Calculated properties

monoclinic Bi12Se19 in P21/m
functional: r²SCAN+rVV10
formation energy from the elements: -0.41 eV/atom

rhombohedral Sc2In2N in R-3m, (0001) surface
functional: r2SCAN
electron work function: 4.38 eV

cubic HfTi3N4 in Pm-3m
functional: r2SCAN
modulus of rigidity (G): 190 GPa
Young's modulus (Y): 468 GPa

tetragonal ZnBeS2 in P41212
functional: a fit to the RPA's screening (on r²SCAN's bands)
range-separation parameter μ: 1.29 Å⁻¹

monoclinic K3Li6BaMn2O8 in C2/c
functional: r²SCAN+U
average volume per atom: 12.9 Å³ per atom

monoclinic Y7Ge6Se20 in P2/m
functional: r²SCAN+rVV10
average volume per atom: 27.5 Å³ per atom

monoclinic HfTi4N in C2/c, neutral V_N, under nitrogen-rich conditions
functional: r2SCAN
E_form: 4.32 eV

rhombohedral ScNbFe3Ni in R3m, (02-21) surface
functional: r2SCAN
γ_surf: 2.27 J m-2

trigonal Ga2SeS in P-3m1
functional: r²SCAN+rVV10
total magnetic moment per atom: 0.00 Bohr magnetons per atom

orthorhombic PbZrO3 in Pnma, (101) surface
functional: r2SCAN
γ_surf: 0.84 J m-2

orthorhombic W3MoAl8 in C222
functional: r2SCAN
ρ_calc: 7.88 g/cm3
energy relative to the most stable decomposition products: 136 meV atom⁻¹
cohesive energy (E_coh): 4.96 eV/atom
electronic density of states at the Fermi level N(EF): 0.41 per eV per atom

Ba2Bi12Te21 in R-3
functional: r²SCAN+rVV10
total magnetic moment per atom: 0.00 Bohr magnetons per atom

cristobalite-type BAsO4
functional: r2SCAN
average volume per atom: 11.4 Å³ per atom
measured: volume = 11.26 Å³/atom (diffraction)

orthorhombic CdZn3O4 in Cmcm
functional: HSE06
theoretical direct gap Eg^dir: 1.99 eV
theoretical E_gap with SO coupling: 1.99 eV
measured: CdZn3O4 (alloy, P63mc): band gap = 2.46 eV (film, near-band-edge luminescence)

triclinic Tl4Zr3O12 in P-1
functional: r2SCAN
ρ_calc: 8.39 g/cm3
energy relative to the most stable decomposition products: 65 meV atom⁻¹
cohesive energy (E_coh): 5.25 eV/atom

triclinic Sr5Sc12TeSe24 in P1
functional: HSEsol
theoretical band gap: 1.58 eV